Zn8Hf12N9 in P-3
functional: r2SCAN
atomic volume: 13.7 Å3/atom

Ba2Pa2O7 in Fd-3m
functional: r²SCAN+rVV10
atomic volume: 17.6 Å3/atom

La2WO6 in P21/c
functional: r²SCAN+U
atomic volume: 13.7 Å3/atom
measured: La2WO6 (Pmn21): volume = 15.04 Å³/atom (298 K, diffraction)

CaFe3Ti4O12 in Im-3
functional: HSE06
atomic volume: 10.3 Å3/atom

WPt3 in Pmmn
functional: r2SCAN
atomic volume: 15.2 Å3/atom

Ba4InAs3Te in Cmmm
functional: r²SCAN+rVV10
atomic volume: 36.3 Å3/atom

LiMgAl2 in I4/mmm
functional: r2SCAN
atomic volume: 17.6 Å3/atom

CaGa6 in P4/mmm
functional: r2SCAN
atomic volume: 19.8 Å3/atom

Pt4Cu2ZnAl in P4/mmm
functional: r2SCAN
atomic volume: 13.8 Å3/atom

Pb2TeO5 in C2/c
functional: r²SCAN+rVV10
atomic volume: 14.8 Å3/atom
measured: volume = 14.66 Å³/atom (diffraction)

In3Ge2Te6 in R-3m, nonmagnetic calculation
functional: r²SCAN+rVV10
atomic volume: 29.4 Å3/atom

CaCu2Sn in Fm-3m
functional: r2SCAN
atomic volume: 18.1 Å3/atom

Zr8N9 in P-3m1
functional: r2SCAN
atomic volume: 12.2 Å3/atom

Hf5W3O19 in C2
functional: r2SCAN
atomic volume: 12.0 Å3/atom

Ba6Zn6ZrS14 in I4/mcm
functional: HSEsol
atomic volume: 23.8 Å3/atom

Na2Ra2BaHgAs2S2 in P-3m1
functional: r2SCAN
atomic volume: 32.9 Å3/atom

Sc3RuBr4 in Pnma
functional: r²SCAN+rVV10
atomic volume: 25.7 Å3/atom

Rb3SnBr6 in R-3
functional: r²SCAN+rVV10
atomic volume: 38.5 Å3/atom

MgGa2O4 in P-3m1
functional: r²SCAN+rVV10
atomic volume: 10.9 Å3/atom

BaLaTi2N4 in P4mm
functional: r2SCAN
atomic volume: 15.0 Å3/atom

Mg15GaSi15BAs32 in P1
functional: r²SCANh
atomic volume: 22.9 Å3/atom

Mg2Au3TaO6 in C2/m
functional: r2SCAN
atomic volume: 12.8 Å3/atom

NiSc6S6 in R-3
functional: r2SCAN
atomic volume: 19.2 Å3/atom

Y6Pd16In7 in Fm-3m
functional: r2SCAN
atomic volume: 19.3 Å3/atom

MgBeGeO4 in Pnma
functional: r²SCANh
atomic volume: 9.1 Å3/atom

Rb4Si11O24 in P-4
functional: r2SCAN
atomic volume: 17.3 Å3/atom

Ga4Zr3O12 in C2/m
functional: HSE06
atomic volume: 12.2 Å3/atom

ZnIn2TiO6 in Pmmn
functional: r2SCAN
atomic volume: 11.9 Å3/atom

AgAl31Sn16Te16 in P2
functional: HSEsol
atomic volume: 29.5 Å3/atom

AgAl16O24 in C2/m
functional: r2SCAN
atomic volume: 10.6 Å3/atom

EuIn23As8Se23Br in Cm
functional: r²SCAN+rVV10
atomic volume: 29.5 Å3/atom

RbNaTeO3 in P21/c
functional: r²SCAN+rVV10
atomic volume: 17.9 Å3/atom